We ran HSE06 on Ba4ZrN4 [P-1] and found that its calculated min. direct gap is 1.90 eV.
We ran HSE06 on AgAsS2 [R-3, #148] and found that its calculated min. direct gap is 2.34 eV and its calculated band gap with SOC is 2.16 eV. Experiment gives AgAsS2 (phase not stated) a smallest direct gap of 2.14 eV (293 K, photoconductivity spectral maximum) and a band gap of 2.11 eV (295 K, indirect, polarization parallel to crystal axis, indirect absorption edge).
We ran HSE06 on CaSnN2 [Pna21] and found that its calculated min. direct gap is 2.49 eV and its calculated band gap with SOC is 2.49 eV. Experiment gives CaSnN2 (R-3m) a band gap of 2.3 eV (UV-vis diffuse reflectance).
When Ag2S3Si [P2_1/c, #14] is calculated with HSE06, the calculated min. direct gap is 2.71 eV.
We ran r2SCAN on Zr2TiO6 (zirconium titanium oxide) [P4_2/mnm, #136] and found that its calculated min. direct gap is 3.03 eV.
When TaVO5 (tantalum vanadium oxide) [P4/n, #85] is calculated with HSE06, the calculated min. direct gap is 3.44 eV and the calculated band gap with SOC is 3.32 eV.
When AgZn2InS4 (silver zinc indium sulfide) [I-4, #82] is calculated with HSE06, the calculated min. direct gap is 2.10 eV and the calculated band gap with SOC is 2.09 eV. Experiment gives Ag0.5In0.5ZnS2 (alloy) an optical gap of 1.95 eV (solid solution of ZnS and AgInS2).
When La2FeAlO6 (lanthanum iron aluminum oxide) [R-3, #148] is calculated with r2SCAN+U, the calculated min. direct gap is 2.67 eV.
We ran HSE06 on CaCu2S2 (calcium copper sulfide) [P-3m1, #164] and found that its calculated min. direct gap is 2.42 eV.
We ran HSE06+D3 on AgCd2GaSe4 (silver cadmium gallium selenide) [Cm, #8] and found that its calculated min. direct gap is 0.71 eV, its calculated band gap with SOC is 0.68 eV, its density is 5.77 g/cm³ and its energy above the lowest-energy combination of other phases is 53 meV atom⁻¹. Experimentally, AgCd2GaSe4 (orthorhombic wurtzite superstructure) has a density of 5.763 g/cm³ (calculated from lattice parameters). Experimentally, AgCd2GaSe4 (Pmn21) has a band gap of 1.7 eV (293 K, optical absorption edge).
We ran HSE06 on BaCuScS3 (barium copper scandium sulfide) [Cmcm, #63] and found that its calculated min. direct gap is 2.00 eV. In the lab, it shows an optical gap of 2.06 eV (at an unstated temperature, by diffuse reflectance, on a powder).
When BaSn3O4 [P-3m1] is calculated with HSE06, the calculated min. direct gap is 2.14 eV.